According to PBEsol, manganese bismuth (MnBi) (P6_3/mmc) has a net spin moment of 1.7 Bohr magnetons per atom. In experiments on it, the saturation moment per atom is 1.92 μB (NiAs type, low-temperature phase). At the LDA level, a (110)-oriented surface of Ti2CuAl (Pmmm) (6.9 Å slab) shows a work function of 4.5 eV. At the PET-MAD-S 1.6 (machine-learned potential) level, Ir2PdZnB2 (Cc) shows a volume of 12 A^3/atom. At the SevenNet-0 (machine-learned potential) level, a neutral germanium-on-silicon antisite defect (next to 3 Mo, 5 Si and 2 W) in W2MoGeSi5 (Cm) (pure-element reservoirs, 27-atom supercell) shows a formation energy of 0.6 eV. At the rigid-ion Morse (force field) level, the (010) surface of Mg5ZnO6 (Cmmm) (12.7 Å film) shows a surface energy γ of 1.1 J m-2. At the HSE06 level, a (11-20)-oriented surface of Al5PAs4 (R3m) (6.0 Å slab) shows a calculated minimum direct energy gap of 0.983 eV. At the PBE0@PBE level, cesium triiodide (CsI3) (Pnma) shows a calculated minimum direct energy gap of 3.479 eV. In experiments on it, the band gap is 1.79 eV (single crystal). At the PBE level, the (001) surface of YP (Fm-3m) (11.2 Å film) shows a work function of 4.0 eV. According to LAK, a (11-20)-oriented surface of Pb2SeTe (R-3m) (4.4 Å slab) has an ionization potential of 4.8 eV. At the PBE level, K4AgAuSb2 (C2/m) shows a theoretical density of 4.174 g/cc, an average distance from each atom to its closest neighbor of 3.145 Å, an a-axis length of 8.167 Å, a unit-cell parameter b of 10.61 Å, a cell parameter along the c axis of 6.471 Å and a ∠(a, c) of the conventional cell of 90.58 degrees. According to r2SCAN, a (100)-oriented surface of InAl2SbAs2 (Imm2) (4.2 Å slab) has an ionization potential of 5.4 eV. At the PET-OMat-S (machine-learned potential) level, V3MoO6 (R3) shows a volume of 11 A^3/atom. According to PBEsol, a neutral nitrogen interstitial defect in elemental silver (Ag) (Fm-3m) (periodic cell with 27 atoms) has a DOS near E_F (about ±0.4 eV) of 0.274 states/eV per atom. According to PBE, a neutral tungsten vacancy in NbWS4 (Pmmn) (periodic cell with 24 atoms) has a DOS near E_F (about ±0.4 eV) of 0.448 states/eV per atom. According to PET-OMAD-S+D3(BJ) (machine-learned potential), a neutral Te interstitial in MgCd3Se2Te2 (Pm) (32-atom cell, from the pure elements) has a formation energy of 1.4 eV. At the PBE level, a (110)-oriented surface of MoReS2Te2 (Imm2) (5.1 Å slab) shows an average distance from each atom to its closest neighbor of 2.484 Å, a film thickness t from the outermost nuclear positions of 3.943 Å and a minimum nearest-neighbour distance of 2.323 Å. According to PBE, HfGeSi4N8 (P1) (remark: doubtful) has a hole effective mass m_h* harmonically averaged over directions of 1.512 m0. According to PBEsol, the (11-20) surface of InScO3 (P3m1) (6.7 Å film) has an electron affinity of 3.2 eV. At the LDA level, a (11-20)-oriented surface of AlB3P2As2 (R3m) (8.5 Å slab) shows a calculated minimum direct energy gap of 0.768 eV. According to WC, silver at the cadmium position (site 2 of 5) in Cd5SSe4 (Cm) (on 1 of 15 sublattice sites) (remark: doubtful) has a net μ_spin per cell of 0.265 Bohr magnetons and a largest local magnetic moment (spin contribution) of 0.035 Bohr magnetons. At the r2SCAN level, the (11-20) surface of TiTaCN (R3m) (9.2 Å film) (remark: doubtful) shows a DOS near E_F (about ±0.2 eV) of 0.287 states/eV per atom. According to r2SCAN, a (001)-oriented surface of NaCl-type magnesium selenide (10.9 Å slab) has an electron affinity of 3.0 eV. According to PBEsol, a (010)-oriented surface of FeNiB2 (Pmn2_1) (10.2 Å slab) (remark: doubtful) has an average distance from each atom to its closest neighbor of 1.940 Å, a film thickness t from the outermost nuclear positions of 9.058 Å and a minimum nearest-neighbour distance of 1.809 Å. According to PET-OMAD-S (machine-learned potential), the (001) surface of Cu (Fm-3m) (3.6 Å film) has a surface energy γ of 1.9 J m-2. Measurements on Cu (Fm-3m) find a mean surface energy of 1.72 J/m² (polycrystal).